First-principles data

* spinel MgRh2O4: DFT-r2SCAN atomic volume 11.1 Å³/atom [experiment: volume = 11.08 Å³/atom (diffraction)]